PdSeS in P21/c by r2SCAN+rVV10 → formation enthalpy -0.31 eV per atom
Nb3CAs2 in P63/mmc by r2SCAN+rVV10 → mean atomic volume 15.3 A^3/atom
KBi2VO6 in R3 by DFT (r2SCAN) → formation enthalpy -1.80 eV per atom
ScCoCuAl5 in I4mm by DFT (PBEsol) → magnetic moment per atom 0.00 Bohr magnetons per atom
Ca3Rh2Ge3 in Cmcm by DFT (r2SCAN) → calculated energy band gap 0.00 eV
η-Hf3N2 by DFT (r2SCAN) → formation enthalpy -1.61 eV per atom
Li2TaH5 in R-3m by DFT (PBEsol) → resistivity of a square wire of width 8 nm at 300 K 63.7 μΩ-cm
CsF (cesium fluoride) in P63/mmc by a learned potential, harmonic, on a structure that the potential relaxed and DFT didn't → minimum optical mode frequency at Γ from a machine-learning force field (MLFF, imaginary modes negative) 34 cm^-1, highest Γ-point phonon frequency without LO-TO splitting (machine-learning potential) 243 cm^-1, MLIP-predicted frequency of the softest cell-doubling mode (negative for an unstable mode) 27 cm^-1, most negative phonon frequency (MLIP, 0 if no imaginary modes) 0 cm^-1, maximum phonon frequency (machine-learning potential) 262 cm^-1, average vibrational frequency calculated with a machine-learned force field 110 cm^-1; vs observed: CsF (Fm-3m): highest zone-centre phonon = 127 cm⁻¹ (film, far-infrared transmission)
NbS2Br2 in C2/m by r2SCAN+rVV10 → static relative permittivity 6.4
Mo3Te4 in R-3 by r2SCAN+rVV10 → bulk modulus 43 GPa, modulus of elasticity in shear 15 GPa, Young's modulus 41 GPa
LaBeON in I212121 by DFT (r2SCAN) → formation enthalpy -1.90 eV per atom
Sc3AlO in Cmcm by r2SCAN+rVV10 → magnetic moment per atom 0.00 Bohr magnetons per atom
Li2Se (lithium selenide) in P4/nmm by DFT (LDA) → inverse absorption coefficient α⁻¹ at 30.4 nm from time-dependent density functional theory 447.6 nm, inverse absorption coefficient α⁻¹ at 58.4 nm from time-dependent density functional theory 37.8 nm, reflectance at a wavelength of 30.4 nm from time-dependent density functional theory 0.07 %, reflectance at a wavelength of 58.4 nm from time-dependent density functional theory 2.8 %, α⁻¹(30.4 nm)/α⁻¹(58.4 nm) 11.8
RbSm2CuSe4 in Cmcm by DFT (PBEsol) → density 6.02 g/cc
Ti2Nb4HgIn in P4/mmm by DFT (r2SCAN) → density 8.83 g/cc, energy above the convex hull of competing phases 5 meV atom⁻¹, electronic density of states at the Fermi level N(E_F) 0.84 per eV per atom
ordered W0.5Mo0.5O3 in R3 by derived from perturbation theory for the dielectric response (r2SCAN) → largest principal refractive index 2.41, maximum principal value of the molybdenum Born effective charge tensor 8.44 e